Computed values

| Crystal | Symmetry | lab value | Method | Incompressibility [GPa] |
|---|---|---|---|---|
| fcc Ir | Fm-3m | bulk modulus 355 GPa | PBE | 350 |
| geikielite (MgO₃Ti) | R-3 | bulk modulus 161 GPa (single crystal, high-pressure single-crystal X-ray diffraction) | PET-OMAD, Reuss's bound at 300 K, on a structure that the potential relaxed and DFT didn't | 156 |